Calculated properties

With B3LYP, we obtain for beta-HfB$_2$O$_5$ a calculated E$_g$ (direct) of 6.62 eV.
Calculations on strontium carbide-I with revTPSS yield a calculated E$_g$ (direct) of 2.56 eV.
With G0W0@PBE, we obtain for Tl$_4$CdI$_6$ (P4/mnc) (on the r2SCAN+rVV10 structure) a calculated E$_g$ (direct) of 3.03 eV. In the lab, it shows a band gap of 2.8 eV (direct).
Calculations on monoclinic strontium aluminate with vdW-DF2 yield a calculated E$_g$ (direct) of 4.03 eV. In the lab, SrAl2O4 (P21) shows an optical gap of 6.5 eV (onset of fundamental absorption in VUV spectra).
With AM05, we obtain for strontiofluorite (strontium fluoride) a calculated E$_g$ (direct) of 7.12 eV.
With GGA-PBE, we obtain for SbSeI (antimony selenoiodide) (Pnma) a calculated E$_g$ (direct) of 1.44 eV.
Calculations on kesterite-type CZTS (on the r2SCAN structure) with PBE0 yield a calculated E$_g$ (direct) of 1.96 eV.
With LC-ωPBE, we obtain for RuSe$_2$ (ruthenium diselenide) (Pa-3) (on the r2SCAN structure) a calculated E$_g$ (direct) of 5.87 eV.
Calculations on AgBiP2Se6 (R-3) (on the r2SCAN+rVV10 structure) with TASK yield a calculated E$_g$ (direct) of 2.32 eV. In experiments on it, the smallest direct gap is 1.67 eV (20 K, micro-thermoreflectance).
With HSE06+D3, we obtain for K$_2$Sn$_2$S$_5$ (C2/c) a calculated E$_g$ (direct) of 2.73 eV.
With DD-RSH-CAM with spin-orbit coupling, we obtain for InSb$_2$S$_4$Cl (C2/m) (on the r2SCAN+rVV10 structure) a calculated E$_g$ (direct) of 2.33 eV. As measured, it has a band gap of 1.8 eV (UV-vis diffuse reflectance).
With mTASK, we obtain for chalcopyrite CuGaS2 (I-42d) (on the r2SCAN structure) a calculated E$_g$ (direct) of 1.95 eV. Experiment gives CuGaS2 (I-42d) a band gap of 2.44 eV (chalcopyrite).